Computed values

crystal  symmetry  case  method  volume [Å³ per atom]  measured
Al  Fm-3m  -  PET-MAD-S 1.6 (machine-learned potential)  15.9  volume 16.41 Å³/atom (diffraction)
LiScFe2O4  P4/mmm  -  DFT-PBE  10.2  -
Au2Pb  Fd-3m  -  EAM (force field)  21.1  volume 20.75 Å³/atom (diffraction)
TiSiC2  P3m1  -2.4% biaxial strain in the (0001) plane  DFT-PBE  11.5  -
Sc3AlN4  Cmmm  -1.6% biaxial strain in the (001) plane  RPBE  10.7  -
zinc-blende InSb  F-43m  under uniaxial strain of +1.2% in the [111] direction  PET-MAD-S 1.6 (machine-learned potential)  35.2  unstrained InSb (F-43m): volume 33.98 Å³/atom (diffraction)
t-HfO2  -  under uniaxial strain of -1% in the [001] direction  PET-OMat-S (machine-learned potential)  11.2  unstrained HfO2 (P21/c): volume 11.53 Å³/atom (diffraction)
WHfS3Se  P3m1  -  rev-vdW-DF2  20.7  -
VWO5  I4mm  at 6 gigapascals  PET-MAD-S 1.6 (machine-learned potential)  15.7  -
ordered Si0.5Ge0.5  P3m1  -  DFT-PBEsol  21.5  -
LiCH3O3  Pna21  -  MACE-MPA-0+D3(BJ) (machine-learned potential)  10.0  -
AgBiO2  R-3m  -  DFT-r2SCAN  18.4  -